Simulation summary

With DFT-r2SCAN, we obtain for YAg2CuF8 [P-1] a total magnetic moment per atom of 0.00 μB per atom. Calculations on CuPtF6 [Cc] with r2SCAN+U yield a total magnetic moment per atom of 0.12 μB per atom. Calculations on Na4CoPd3O8 [C2/m] with r2SCAN+U yield a total magnetic moment per atom of 0.06 μB per atom. Calculations on Na4Cu3FeO8 [R-3m] with r2SCAN+U yield a total magnetic moment per atom of 0.00 μB per atom. With r2SCAN+U+rVV10, we obtain for Ni5(TeO3)4Cl2 [C2/c] a total magnetic moment per atom of 0.00 μB per atom. Calculations on Rb2SrPu2O7 [Aem2] with r2SCAN+U yield a total magnetic moment per atom of 0.00 μB per atom. With r2SCAN+rVV10, we obtain for Ba4PdSI2 [P2/m] a total magnetic moment per atom of 0.19 μB per atom. With DFT-r2SCAN, we obtain for PaPSe [I4/mmm] a total magnetic moment per atom of 0.00 μB per atom. With r2SCAN+rVV10, we obtain for Rb2PuBr4F2 [C2/m] a total magnetic moment per atom of 0.44 μB per atom. With DFT-r2SCAN, we obtain for L12 CrPt3 [Pm-3m] a total magnetic moment per atom of 0.00 μB per atom. When CrPt3 (Pm-3m) is measured, the saturation moment per atom is 0.63 μB (spontaneous magnetization). With DFT-r2SCAN, we obtain for Ti3Pd7 [C2/m] a total magnetic moment per atom of 0.00 μB per atom. Calculations on Y8Bi3Sb3 [C2] with r2SCAN+rVV10 yield a total magnetic moment per atom of 0.40 μB per atom. With DFT-r2SCAN, we obtain for Ti5MoSn2 [I4/mmm] a total magnetic moment per atom of 0.00 μB per atom. Calculations on InCr(BF4)F2 [P1] with r2SCAN+U yield a total magnetic moment per atom of 0.44 μB per atom. With r2SCAN+rVV10, we obtain for VSbTe4 [C2/m] a total magnetic moment per atom of 0.25 μB per atom. Calculations on Ti4Cr2Ge5 [Ibam] with DFT-r2SCAN yield a total magnetic moment per atom of 0.00 μB per atom. With r2SCAN+rVV10, we obtain for K3MnSc3Te8 [R-3m] a total magnetic moment per atom of 0.22 μB per atom. Calculations on TlMnAuS2 [Cmme] with DFT-r2SCAN yield a total magnetic moment per atom of 0.00 μB per atom. Calculations on Nb3V2Ru [Cmmm] with DFT-r2SCAN yield a total magnetic moment per atom of 0.00 μB per atom. With DFT-r2SCAN, we obtain for CaAg(SO4)2 [P-1] a total magnetic moment per atom of 0.00 μB per atom. Calculations on Rb2NpPu2Se6 [C2/m] with r2SCAN+rVV10 yield a total magnetic moment per atom of 1.18 μB per atom. With DFT-r2SCAN, we obtain for CrFeAl [I4mm] a total magnetic moment per atom of 0.00 μB per atom. Calculations on NaTl2GdF6 [I4/m] with DFT-r2SCAN yield a total magnetic moment per atom of 0.70 μB per atom. Calculations on Ag2CuCdBr6 [P1] with r2SCAN+rVV10 yield a total magnetic moment per atom of 0.00 μB per atom.